Simulation summary

Within LDA, Ag2In [Fd-3m, no. 227] is found to have an atomic volume of 18.6 Å³/atom.
Within GGA-PBEsol, Mg2HfO4 [C2/m, no. 12] (biaxial ε∥ = -2.25%, (100) plane) is found to have a static εr of 12.9.
Within r²SCAN, La2AgAuIn2Ga4 [C2] (-1.6% biaxial strain in the (001) plane) is found to have a longest Au–X distance (X = first-shell neighbor) of 2.687 angstrom and a relative change in the (001) interplanar spacing of 1.347 %.
Within r²SCAN, TaNi6Ga [P4/mmm, no. 123] is found to have an electron-phonon resistivity at 300 K of 17.6 μΩ·cm.
AuAg2Zn [I4/mmm] (on the lattice of AuCu2Zn) was studied in GGA-PBEsol, where its ab-plane electron-phonon resistivity at 300 K equals 2.744 μΩ·cm, its c-axis ρe-ph at 300 K equals 2.779 μΩ·cm, its electron-phonon coupling strength λ equals 0.199 and its electron mean free path (EMFP) at 300 K equals 29.56 nm.
GdTaO4 [P2/c] (+2% biaxial strain in the (001) plane, other dimensions held) was studied in rev-vdW-DF2+U, where its highest spin moment of any atom equals 6.844 Bohr magnetons.
Within GGA-PBEsol, L21 VFe2Al (remark: without LO-TO splitting) is found to have an ω_max(Γ) of 391 1/cm.
C2N2 [Pbca, no. 61] (under 1 GPa) was studied in r2SCAN+D3(BJ)-ATM, where its theoretical VBM–CBM gap equals 4.64 eV.
AlSiS3 [P-31m, no. 162] was studied in DD-RSH-CAM, where its theoretical min. direct gap equals 3.839 eV.
Within HSE, Y3Sc2GaN6 [P3m1] (on the lattice of Y3Sc2InN6) is found to have a theoretical min. direct gap of 2.001 eV.
Within r²SCAN, MnGa [P2_13, no. 198] (under 5 GPa) is found to have a magnetic moment per atom of 1.55 μB/atom.
Within HSE, La2Ir2Zn [Immm, no. 71] (using the La2Ni2Zn cell parameters) is found to have a theoretical VBM–CBM gap of 0.00 eV.
Within MACE-MPA-0 (machine-learned potential), Sc2Au3Cu [P4mm] is found to have a max. Γ phonon freq. (computed cell) of 232.9 1/cm.
Zn4SSe2Te [C2/m, no. 12] was studied in HSE, where its theoretical VBM–CBM gap equals 0.00 eV.
Within OFR2, SiSe2 [I-42d] is found to have an atomic volume of 25.6 Å³/atom. Experiment gives SiSe2 (Ibam) a volume of 28.28 Å³/atom (diffraction).
Rb2LiYI6 [Fm-3m] was studied in HSE, where its density equals 3.998 g/cm^3, its mean nearest-neighbour (NN) spacing equals 3.227 angstrom, its a equals 11.95 angstrom and its avg. NN distance at the Rb site (12 neighbors) equals 4.226 angstrom.
IrNi2InB [P4/mmm] was studied in PBEsol+DMFT, where its maximum long-time d-shell magnetic moment in the paramagnetic phase equals 0.084 Bohr magnetons, its max. d-shell μ_inst equals 0.998 Bohr magnetons and its quasiparticle mass enhancement equals 1.230.
Within r²SCAN, Sc2FeCuCo4C2 [I4/mmm, no. 139] is found to have an a of 5.336 angstrom, a lattice parameter c of 7.751 angstrom, a density of 7.058 g/cm^3, a mean nearest-neighbour (NN) spacing of 2.053 angstrom, a minimum first-shell coordination distance d_min of Sc of 2.668 angstrom and a longest Sc–X distance (X = first-shell neighbor) of 2.705 angstrom.
Y2SiS [R-3m, no. 166] was studied in PET-OMAD-S (machine-learned potential), where its atomic volume equals 22.3 Å³/atom.
Within HSE, Zr2CuSb3 [P-4m2, no. 115] (remark: doubtful: it includes the strain energy of another functional's geometry) is found to have a formation energy from the elements of -0.58 eV atom⁻¹.
CaRh2GaGe [I4mm, no. 107] was studied in GGA-PBEsol, where its formation energy from the elements equals -0.77 eV atom⁻¹.
WMo2 [Cmme, no. 67] (using the NbMo2 cell parameters) was studied in OFR2, where its average DOS within approximately ±0.2 eV of the Fermi level equals 0.580 states/eV per atom.
CsKMg2Sb2 [P4mm] was studied in GGA-PBEsol (remark: without LO-TO splitting), where its ω_max(Γ) equals 255 1/cm.
CaCu2SiAs [I4mm] was studied in GGA-PBEsol, where its average DOS within approximately ±0.2 eV of the Fermi level equals 0.211 states/eV per atom, its Voigt–Reuss–Hill shear modulus equals 55.54 GPa, its Hill-averaged Young's modulus equals 139.2 GPa, its elastic stiffness coefficient c11 equals 170.3 GPa, its elastic stiffness coefficient c12 equals 41.24 GPa and its elastic stiffness coefficient c13 equals 60.70 GPa.
CsLuScF7 [Amm2] was studied in SOGGA, where its atomic volume equals 15.7 Å³/atom.
Within HSE, ZrTiPt2Si2 [P-4m2, no. 115] is found to have a theoretical min. direct gap of 1.814 eV.
AuCuGa2O4 [P-6m2, no. 187] (under 8 GPa) was studied in r²SCAN, where its theoretical VBM–CBM gap equals 0.77 eV.
HfTiZr2S2Se6 [P1, no. 1] was studied in rVV10, where its atomic volume equals 24.4 Å³/atom.
Within SevenNet-0 (machine-learned potential), TiCu2Al [P6_3/mmc, no. 194] is found to have a compression modulus of 122 GPa.
TaSi3CGe3 [R3m, no. 160] was studied in r2SCAN+SOC, where its atomic volume equals 18.8 Å³/atom.
TiCl4 [I-42m, no. 121] was studied in PET-OMAD-S+D3(BJ) (machine-learned potential), where its lowest zone-centre optic mode frequency (negative when imaginary) equals 65.12 1/cm.
Ta2O5 [Cmmm, no. 65] (biaxial ε∥ = +2.4%, (010) plane) was studied in SevenNet-l3i5 (machine-learned potential), where its atomic volume equals 14.6 Å³/atom. In the lab, unstrained Ta2O5 (Pmmm) shows a volume of 12.73 Å³/atom (diffraction).